DFT results

Calculations on hexagonal Mn6IrPt (P-6m2) with GGA-PBE yield a lowest optical phonon at the zone centre (negative if imaginary) of 48.06 cm⁻¹.
With GFN1-xTB (tight binding), we obtain for monoclinic In6PAs5 (Cm) a lowest optical phonon at the zone centre (negative if imaginary) of 10.50 cm⁻¹.
Calculations on vacancy-ordered double perovskite cesium hexachlorotellurate with r²SCAN yield a lowest optical phonon at the zone centre (negative if imaginary) of 46.51 cm⁻¹, a mean electronic relative permittivity of 3.121, a long-wavelength refractive index (mean over directions) of 1.766 and a birefringence (extraordinary less ordinary index) of 0.000.
Measurements on Al0.5Ga0.5N (alloy, P63mc) find an electronic permittivity of 4.4 (film, in the basal plane, infrared ellipsometry). Calculations on GaAlN2 (R3m) (-1.5% uniaxial strain along [11-20]) with GGA-PBEsol yield a lowest optical phonon at the zone centre (negative if imaginary) of 172.3 cm⁻¹ and a mean electronic relative permittivity of 5.160.
Calculations on cubic LiPdIn2 (Fm-3m) with WC yield a lowest optical phonon at the zone centre (negative if imaginary) of 117.0 cm⁻¹.
With PET-MAD-S 1.6 (machine-learned potential), we obtain for a two-dimensional (2D) nanosheet of SbVC2 (-1.2% biaxial strain in its plane) a lowest optical phonon at the zone centre (negative if imaginary) of 96.81 cm⁻¹.
Calculations on tetragonal LaTiO2Se (P4/mmm) with GGA-PBE yield a lowest optical phonon at the zone centre (negative if imaginary) of -156.5 cm⁻¹.
Calculations on monoclinic Sc6AlN7 (C2/m) with GGA-PBEsol yield a lowest optical phonon at the zone centre (negative if imaginary) of 179.9 cm⁻¹.
With PET-MAD-S 1.6 (machine-learned potential), we obtain for tetragonal Na3ScF2Cl4 (I4/mmm) a lowest optical phonon at the zone centre (negative if imaginary) of -59.32 cm⁻¹.
Calculations on tetragonal MoWO6 (P4mm) (-0.8% biaxial strain in the (001) plane) with SevenNet-0 (machine-learned potential) yield a lowest optical phonon at the zone centre (negative if imaginary) of -82.90 cm⁻¹.
Calculations on trigonal CdHg2Se3 (P3m1) with GGA-PBEsol yield a lowest optical phonon at the zone centre (negative if imaginary) of 21.21 cm⁻¹.
With GGA-PBE, we obtain for orthorhombic NaLaZr2O6 (Cmmm) a lowest optical phonon at the zone centre (negative if imaginary) of -122.5 cm⁻¹.
With PET-MAD-S 1.6 (machine-learned potential), we obtain for In3Ga5N4As4 (P3m1) a lowest optical phonon at the zone centre (negative if imaginary) of 28.89 cm⁻¹.
Calculations on orthorhombic GaAlAsSb (Pmm2) with SevenNet-0 (machine-learned potential) yield a lowest optical phonon at the zone centre (negative if imaginary) of 78.40 cm⁻¹.
With MACE-MPA-0 (machine-learned potential), we obtain for tetragonal Sc6ZnInC2 (P4/mmm) a lowest optical phonon at the zone centre (negative if imaginary) of 97.93 cm⁻¹.
With GFN1-xTB (tight binding), we obtain for trigonal InGaAlP3 (P3m1) a lowest optical phonon at the zone centre (negative if imaginary) of 35.33 cm⁻¹.
Calculations on orthorhombic BaCaAsI (Pmm2) with GGA-PBE yield a lowest optical phonon at the zone centre (negative if imaginary) of 23.61 cm⁻¹.
Calculations on trigonal CdHgTe2 (P3m1) with GGA-PBEsol yield a lowest optical phonon at the zone centre (negative if imaginary) of 21.18 cm⁻¹.
Calculations on cubic OsGe (P213) with GGA-PBEsol yield a lowest optical phonon at the zone centre (negative if imaginary) of 95.61 cm⁻¹.
Calculations on orthorhombic Pb2ZrGeO6 (Amm2) (-2.4% biaxial strain in the (100) plane) with GGA-PBEsol yield a lowest optical phonon at the zone centre (negative if imaginary) of 35.80 cm⁻¹, a mean electronic relative permittivity of 6.100 and a long-wavelength refractive index (mean over directions) of 2.470.
With DFT-LDA, we obtain for tetragonal NaCuSe (P4/nmm) a lowest optical phonon at the zone centre (negative if imaginary) of 50.58 cm⁻¹.
Calculations on orthorhombic Cu3ZnO4 (Cmmm) with MACE-MPA-0 (machine-learned potential) yield a lowest optical phonon at the zone centre (negative if imaginary) of -243.7 cm⁻¹.
With AM05, we obtain for cubic LiPdGa2 (Fm-3m) (+2.4% biaxial strain in the (001) plane, other dimensions held) a lowest optical phonon at the zone centre (negative if imaginary) of 138.9 cm⁻¹.
With MACE-MPA-0 (machine-learned potential), we obtain for tetragonal Cs3NbO8 (I-42m) a lowest optical phonon at the zone centre (negative if imaginary) of 49.48 cm⁻¹.
With MACE-MPA-0 (machine-learned potential), we obtain for orthorhombic Sr2CuTl2O6 (Cmce) a lowest optical phonon at the zone centre (negative if imaginary) of -55.02 cm⁻¹.
With SevenNet-l3i5 (machine-learned potential), we obtain for NbZrC2 (P4/nmm) a lowest optical phonon at the zone centre (negative if imaginary) of 109.1 cm⁻¹.
With r²SCAN, we obtain for orthorhombic Lu2YN3 (Immm) a lowest optical phonon at the zone centre (negative if imaginary) of 111.4 cm⁻¹.
Calculations on rhombohedral LiSbSe2 (R-3m) with SevenNet-0 (machine-learned potential) yield a lowest optical phonon at the zone centre (negative if imaginary) of -33.41 cm⁻¹.
Calculations on GaAl5N3P3 (Cm) with MACE-MPA-0 (machine-learned potential) yield a lowest optical phonon at the zone centre (negative if imaginary) of 79.21 cm⁻¹.
Calculations on chalcopyrite copper gallium selenide (I-42d) (+1.6% biaxial strain in the (001) plane, other dimensions held) with GGA-PBEsol yield a lowest optical phonon at the zone centre (negative if imaginary) of 64.33 cm⁻¹.
With r²SCAN, we obtain for cubic Si5Ge3 (P-43m) a lowest optical phonon at the zone centre (negative if imaginary) of 108.0 cm⁻¹.
With GGA-PBE, we obtain for hexagonal TaInS2 (P63/mmc) a lowest optical phonon at the zone centre (negative if imaginary) of 13.57 cm⁻¹.